{"compound": "ZnSnO3", "space_group": "C2/m", "system": "(001) surface, 7.7 Å film", "measured": "ZnSnO3 (phase not stated): band gap = 3.5 eV (1e+20 carriers per cm³)", "method": "HSE06@PBE", "calculated band gap [eV]": 3.10}
{"compound": "low cristobalite (silica)", "measured": "SiO2 (phase not stated): band gap = 9.0 eV (indirect)", "method": "HSE06@PBE", "calculated band gap [eV]": 7.41}
{"compound": "Ba2Sn", "space_group": "Pnma, #62", "system": "(010)-oriented surface, film 11.1 angstroms in thickness", "method": "r2SCAN", "calculated band gap [eV]": 0.38}
{"compound": "MgZn2O3", "space_group": "P3m1", "system": "(11-20) surface, 4.8 Å film", "measured": "MgZn2O3 (alloy, P63mc): band gap = 3.99 eV (film, optical transmission)", "method": "PBE+D3(BJ)", "calculated band gap [eV]": 1.97}